{"formula": "TiV2Rh9", "sg": "P-3m1, No. 164", "xc": "r²SCAN", "atomic volume [Å³ per atom]": 13.6}
{"formula": "Ca2YAgSe4", "sg": "P2/m, No. 10", "xc": "GGA-PBEsol", "atomic volume [Å³ per atom]": 24.2}
{"formula": "zinc-blende magnesium telluride", "case": "under biaxial strain of -0.8% in the (001) plane", "xc": "r²SCAN", "atomic volume [Å³ per atom]": 33.5, "experiment": "unstrained MgTe (P63mc): volume = 33.00 Å³/atom (diffraction)"}
{"formula": "MgTi4InN2", "sg": "P-6m2, No. 187", "xc": "rVV10", "atomic volume [Å³ per atom]": 14.8}
{"formula": "Ti3Mo3Si4", "sg": "Amm2, No. 38", "xc": "r²SCAN", "atomic volume [Å³ per atom]": 14.6}
{"formula": "NaCl-type gallium nitride", "case": "under biaxial strain of +3% in the (110) plane", "xc": "HSE", "atomic volume [Å³ per atom]": 9.8, "experiment": "unstrained GaN (P63mc): volume = 11.52 Å³/atom (diffraction)"}
{"formula": "Pb2SrS3", "sg": "P-3m1", "xc": "r²SCAN", "atomic volume [Å³ per atom]": 27.1}
{"formula": "TaW4", "sg": "I4/m, No. 87", "xc": "HISS", "atomic volume [Å³ per atom]": 16.1}
{"formula": "Zr8AgAuGa2", "sg": "P422, No. 89", "xc": "GGA-PBEsol", "atomic volume [Å³ per atom]": 20.1}
{"formula": "Ti2NbSb", "sg": "P4/mmm, No. 123", "xc": "r²SCAN", "atomic volume [Å³ per atom]": 18.1}
{"formula": "TaNb2Au6In3", "sg": "Cmmm", "xc": "HSEsol", "atomic volume [Å³ per atom]": 17.9}
{"formula": "ordered Cd0.8Zn0.2S0.8Te0.2", "sg": "Imm2, No. 44", "xc": "Stillinger-Weber (force field)", "atomic volume [Å³ per atom]": 25.3}
{"formula": "Zr2Pt2GeSi", "sg": "R3m", "xc": "PET-OMat-S (machine-learned potential)", "atomic volume [Å³ per atom]": 19.5}
{"formula": "Cs2InP", "sg": "Amm2, No. 38", "xc": "PBEsol+D3(BJ)", "atomic volume [Å³ per atom]": 37.3}
{"formula": "ScNbFe4", "sg": "F-43m, No. 216", "xc": "r²SCAN", "atomic volume [Å³ per atom]": 14.1}
{"formula": "ordered MgAl1.5Ga0.5O4", "sg": "Cm, No. 8", "xc": "MACE-MPA-0 (machine-learned potential)", "atomic volume [Å³ per atom]": 9.0}
{"formula": "SrRuHgH6", "sg": "R3m", "xc": "GGA-PBEsol", "atomic volume [Å³ per atom]": 11.0}
{"formula": "ordered In0.4Ga0.2Al0.4N", "sg": "R3m, No. 160", "case": "uniaxial strain ∥ [1-100]: +1%", "xc": "SevenNet-0 (machine-learned potential)", "atomic volume [Å³ per atom]": 13.0}
{"formula": "Ti2Pd", "sg": "Fmmm, No. 69", "xc": "optB88-vdW", "atomic volume [Å³ per atom]": 16.1, "experiment": "Ti2Pd (I4/mmm): volume = 16.00 Å³/atom (diffraction)"}
{"formula": "Ca2NI", "sg": "P6_3/mmc, No. 194", "case": "P = 0.5 GPa", "xc": "GGA-PBEsol", "atomic volume [Å³ per atom]": 21.8}
{"formula": "GaAl4P3As2", "sg": "R3m", "xc": "GGA-PBEsol", "atomic volume [Å³ per atom]": 21.3}
{"formula": "ordered Al0.25Ga0.75N", "sg": "I-42m, No. 121", "xc": "PET-OMAD-S (machine-learned potential)", "atomic volume [Å³ per atom]": 11.2}
{"formula": "C-type lutetium pyrosilicate", "xc": "vdW-DF", "atomic volume [Å³ per atom]": 13.2, "experiment": "volume = 12.51 Å³/atom (293 K, diffraction)"}
{"formula": "Ca2PdNiZn", "sg": "Imm2", "xc": "HSE", "atomic volume [Å³ per atom]": 20.6}